Calculated properties

With DFT (r2SCAN), we obtain for Bi$_{3}$La$_{19}$Sr$_{5}$S$_{29}$ (space group P1, triclinic) a calculated E$_{gap}$ of 0.90 eV.
With r²SCAN+rVV10, we obtain for Mg$_{3}$GeSb$_{4}$B$_{4}$F$_{34}$ (space group P1, triclinic) a net magnetic moment μ of 0.00 Bohr magnetons per atom.
Calculations on ReBa$_{2}$O$_{5}$ (space group Pnma, orthorhombic) with hybrid DFT (HSE06) yield a calculated E$_{gap}$ of 1.42 eV.
With phonons alone in r²SCAN, at 300 K, we obtain for Al$_{3}$AgSr (space group I4mm, tetragonal) (spin-orbit: if heavy) a ρ$_{ph}$(300 K) from r2SCAN with any SOC correction of 12.48 uOhm cm and an electron λ$_{mfp}$ (300 K, r2SCAN, any SOC correction applied) of 11.8 nm.
With r²SCAN+rVV10, we obtain for InSbSe (space group Pm, monoclinic) a crystallographic density D$_{x}$ of 5.23 g cm⁻³, a signed distance to the hull of all other phases (positive above) of 29 meV/atom and a cohesive energy E$_{c}$ of 3.12 eV per atom.
Calculations on BeZnSe$_{2}$ (space group I-42d, tetragonal) with hybrid DFT (HSE06) yield a net magnetic moment μ of 0.00 Bohr magnetons per atom.
With phonons at Γ and the response to a field (r²SCAN), we obtain for BiInNi$_{2}$Th$_{2}$ (space group I-42d, tetragonal) (temperature: 900, bands: hse06, carriers: electrons, doping: 19) an ε$_{s}$ (AMSET input) of 33.9 and an effective polar-optical-phonon (POP) energy of 19 meV.
Calculations on NiBe$_{2}$O$_{3}$ (space group Cmc2$_{1}$, orthorhombic) with DFT (r2SCAN) yield a rigidity modulus of 99 GPa and a Young's modulus of elasticity of 254 GPa.
Measurements on CuFeO2 (delafosite, R-3m) find an ordered moment of 4.4 μB (for Fe). Measurements on CuFeO2 (delafossite, rhombohedral, R-3m) find a saturation moment per atom of 1.25 μB (powder, in a saturating field, 8 K, pulsed-field magnetization). With r²SCAN+U, we obtain for 2H-cuprous ferrite a maximum magnetic moment on an individual atom of 4.00 μ_B, a net magnetization of 0.00 T and a magnetic energy difference ΔE = E$_{other}$ − E$_{FM}$ (lowest-energy other order) of -12 meV per magnetic atom.
Calculations on Rh$_{3}$LaB$_{2}$ (space group P6/mmm, hexagonal) with DFT (r2SCAN) yield a crystallographic density D$_{x}$ of 9.52 g cm⁻³, a signed distance to the hull of all other phases (positive above) of 20 meV/atom, a cohesive energy E$_{c}$ of 6.16 eV per atom and a density of states at the Fermi level of 0.49 per eV per atom.
With DFT (r2SCAN), we obtain for SrErAl3SiO3N4 (space group P63mc) a crystallographic density D$_{x}$ of 4.89 g cm⁻³ and a signed distance to the hull of all other phases (positive above) of 48 meV/atom.
Calculations on Bi$_{3}$LaSr$_{3}$ (space group C2, monoclinic) with r²SCAN+rVV10 yield a ΔH$_{f}$ of -1.20 eV per atom.
With DFT (r2SCAN), we obtain for Fe$_{3}$Mg$_{2}$GeSi$_{2}$N$_{8}$ (space group P1, triclinic) a ΔH$_{f}$ of -0.70 eV per atom.
Experiment gives SiO2 (amorphous) a refractive index of 1.458 (fibre core). Experiment gives SiO2 (quartz (amethyst), P3121) a size of the birefringence of 0.009 (single crystal). With r²SCAN, of the electrons alone, at long wavelengths, we obtain for silica (space group P6$_{1}$, hexagonal) a birefringence magnitude of 0.005 and a refractive index (RI) of 1.460.
Calculations on Ti$_{5}$Mn$_{6}$Ge$_{7}$O$_{30}$ (space group P-1, triclinic) with r²SCAN+U yield a ΔH$_{f}$ of -2.38 eV per atom.
Calculations on a Mg$_{3}$H$_{4}$O(01-13) slab (space group P-3m1, trigonal) with r²SCAN+rVV10 yield a surface energy σ of 0.80 J m-2.
Calculations on HfPbSe$_{3}$ (space group Pnma, orthorhombic) with hybrid DFT (HSE06) yield a calculated E$_{gap}$ of 1.57 eV.
Calculations on Bi$_{2}$SnCuCo$_{3}$Zr$_{3}$ (space group Imm2, orthorhombic) with r²SCAN+rVV10 yield a B$_{0}$ of 141 GPa.
With DFT (r2SCAN), we obtain for TiMn$_{2}$O$_{6}$ (space group P4$_{2}$/mnm, tetragonal) (temperature: 300) (remark: without scattering by spins) a LTC in the direction of easiest heat flow at room temperature from the phonon Boltzmann equation at the r2SCAN level of 26.22 W/(m K), an isotopically pure average lattice thermal conductivity at room temperature (r2SCAN, BTE) of 20.17 W/(m K), a lattice contribution to the thermal conductivity along a at room temperature (Boltzmann transport, r2SCAN functional) of 16.93 W/(m K), a b-axis lattice thermal conductivity at room temperature from the Boltzmann transport equation with r2SCAN of 16.93 W/(m K) and a c-axis κ$_{lat}$ at room temperature from first-principles Boltzmann transport (r²SCAN) of 26.22 W/(m K).
Calculations on InZnOF$_{3}$ (space group Amm2, orthorhombic) with r²SCAN+rVV10 yield a ΔH$_{f}$ of -2.43 eV per atom.
With PBE0, we obtain for YZrTaO6 (space group P312) a calculated direct gap E$_{g}$^dir of 6.51 eV and a crystallographic density D$_{x}$ of 6.38 g cm⁻³.
Calculations on Bi2GaI4 (space group P-421m) with DFT (r2SCAN) yield a width of the hyperbolic energy window of 0.09 eV, a chroma C* of 1, a CIE L* of 64, an a* (redness/greenness) of 0.00, a CIELAB b* of 0.0 and a smallest principal plasma frequency ħω_p of 0.28 eV.
With DFT (r2SCAN), we obtain for a GaInAg$_{2}$Te$_{2}$Se$_{2}$(10-1) slab (space group P1, triclinic) a surface energy σ of 0.30 J m-2.
With hybrid DFT (HSE06), we obtain for HgGa2Si6Se2 (space group P-3m1) (carriers: electrons) an electron effective mass m* along the axis of smallest mass (HSE06 hybrid functional, spin-orbit effects excluded) of 0.23 m_0, a HSE06 electron effective mass along the heaviest direction without SOC of 7.65 m_0, an assured conduction-band density of states effective mass at the HSE06 level without spin–orbit interaction of 2.14 m_0, an electron Fermi surface complexity factor (HSE06, no SOC) of 15.8, an assured Fermi surface complexity factor for electrons from HSE06 without spin-orbit coupling of 15.8 and a smallest direct gap from the lowest conduction band to the next higher band near the conduction band minimum (HSE06, no spin-orbit coupling) of 0.06 eV.
With r²SCAN+rVV10, we obtain for a RuLa$_{2}$N$_{3}$(110) slab (space group Immm, orthorhombic) a surface energy σ of 1.36 J m-2.
Calculations on WTe2 (space group R3m) with HSE06+D3, of the electrons alone, at long wavelengths yield a birefringence magnitude of 0.932 and a refractive index (RI) of 3.910.
Measurements on MoBaO3 (Pm-3m) find a density of 7.079 g/cm³ (perovskite type, X-ray cell volume). With DFT (r2SCAN), we obtain for cubic perovskite MoBaO$_{3}$ (space group Pm-3m, cubic) a crystallographic density D$_{x}$ of 7.01 g cm⁻³, a signed distance to the hull of all other phases (positive above) of -24 meV/atom, a cohesive energy E$_{c}$ of 5.88 eV per atom and a density of states at the Fermi level of 0.31 per eV per atom.
Calculations on In$_{2}$TlS$_{4}$ (space group I-4, tetragonal) with DFT (r2SCAN) (remark: the magnetic order is undecided) yield a maximum magnetic moment on an individual atom of 0.05 μ_B, a net magnetization of 0.02 T, a spin polarization ratio at the Fermi energy (absolute value) of 8 % and a magnetic energy difference ΔE = E$_{other}$ − E$_{FM}$ (lowest-energy other order) of 0.0 meV per magnetic atom.
Calculations on Al$_{3}$Mg (space group R-3m, rhombohedral) with DFT-PBEsol yield a calculated E$_{gap}$ of 0.00 eV.
Calculations on Mo$_{4}$Nb$_{3}$Sr$_{3}$S$_{14}$F$_{3}$ (space group P1, triclinic) (compare: mixture) with DFT-PBEsol yield a PBEsol band gap of 1.33 eV.
With DFT (r2SCAN), we obtain for Mo$_{2}$VCa$_{2}$Rb$_{3}$O$_{12}$ (space group Cc, monoclinic) a B$_{0}$ of 40 GPa.
Calculations on CuYS$_{2}$ (space group P3m1, trigonal) with DFT (r2SCAN) yield a B$_{0}$ of 80 GPa.